Crystal, Symmetry, Case, Theory, Average volume per atom [Å^3/atom], expt.
ordered Ga0.4Al0.6As0.6Sb0.4, "R3m, no. 160", +3% equibiaxial strain in (11-20), SevenNet-l3i5 (machine-learned potential), 27.3, -
Sb2Sr2CaCu2O8, I4/mmm, -, PBE+D3(BJ), 14.1, -
magnesium metasilicate, "R32, no. 155", +1.2% uniaxial strain parallel to [1-100], PBE, 9.0, unstrained MgSiO3 (Pbca): volume 10.39 Å³/atom (diffraction)
Cu2NI, "I-4m2, no. 119", at 8 GPa, PET-OMAD-S (machine-learned potential), 17.8, -
molybdenum monoarsenide, "P63/mmc, no. 194", -, PBEsol, 15.9, -
ordered Ba0.5Sr0.5Hf0.5Ti0.5O3, "P4/nmm, no. 129", -0.75% equibiaxial strain in (001), r2SCAN, 13.2, -
Li6ZnO4, "P42/nmc, no. 137", +1.5% equibiaxial strain in (001), PET-OMAD-S (machine-learned potential), 9.1, -
Ti4TaCN4, "Imm2, no. 44", -, PBE, 10.0, -